tellurium dioxide (TeO2) (Fdd2)
functional: HSE06
mean atomic volume: 16 Å³ per atom
measured: TeO2 (P41212): volume = 14.66 Å³/atom (diffraction)

Hf3Zr4Zn (P-6m2)
functional: r2SCAN
mean atomic volume: 22 Å³ per atom

BaHg2Tl6 (P-31m)
functional: r2SCAN
mean atomic volume: 30 Å³ per atom

AgLiTe2 (Pnma), spin-unpolarized
functional: r2SCAN+rVV10
mean atomic volume: 26 Å³ per atom